Computed values

We ran hybrid DFT (HSE06) on Sb₂SeBr (space group R3̄m) and found that its calculated energy band gap is 0.21 eV.
When Ca₂MnSbO₆ (space group P1̄) is calculated with r²SCAN+U, the formation energy per atom is -2.54 eV per atom.
We ran DFT (r2SCAN) on CsLiAs₂O₆ (space group P1) and found that its formation energy per atom is -1.67 eV per atom.
When Li₃Pt₂ (space group R3̄m) is calculated with DFT (r2SCAN), the net magnetic moment μ is 0.00 μB/atom.
When Ag₃BO₃-II is calculated with DFT (r2SCAN), the cell volume per atom is 14.5 Å³/atom. In the lab, Ag3BO3 (R32) shows a volume of 13.59 Å³/atom (diffraction).
When Sm₂ReMnB₄ (space group P2₁/m) is calculated with DFT (r2SCAN), the cell volume per atom is 13.2 Å³/atom.
We ran r²SCAN+U on K3FeF6 (space group I4/m) and found that its calculated energy band gap is 3.98 eV.
We ran r²SCAN+U on Li₃MnCl₆ (space group C2/m) (remark: the magnetic order is undecided) and found that its largest atom-resolved magnetic moment is 3.82 μB, its saturation magnetisation μ_0M_s is 0.00 T and its energy change from FM to the most stable non-FM ordering is -1 meV per magnetic atom.
We ran DFT (r2SCAN) on Pb₂TcO₄ (space group P4₂/mbc) and found that its cell volume per atom is 16.8 Å³/atom.
When CsRbTc₂Cl₆ (space group Fm3̄m) (transition: Néel) is calculated with r²SCAN+rVV10 fit to orders, mean field, the molecular-field Néel point (fit to ordered spin states) is 955 K.
We ran DFT (r2SCAN) on Al₃B₂P₄O₁₆(PO₄) (space group I4̄) and found that its net magnetic moment μ is 0.00 μB/atom.
We ran DFT (r2SCAN) on KPdF₆ (space group R3̄) and found that its F₂ release energy is 0.73 eV per molecule and its first-stage gravimetric F₂ release capacity is 7.3 %.
When Gd₄Ag₁₅In₅ (space group P3m1) is calculated with DFT (r2SCAN), the formation energy per atom is -0.21 eV per atom.
When CsPb₂I₄Cl (space group I4/mcm) is calculated with r²SCAN+rVV10, the formation energy per atom is -1.14 eV per atom.
When LiMgMn₂S₄ (space group I4̄) is calculated with hybrid DFT (HSE06), the Heyd–Scuseria–Ernzerhof (HSE06) energy gap E_g is 0.00 eV.
When SrAuTeF (space group P4/nmm) is calculated with DFT (r2SCAN), the cell volume per atom is 22.4 Å³/atom.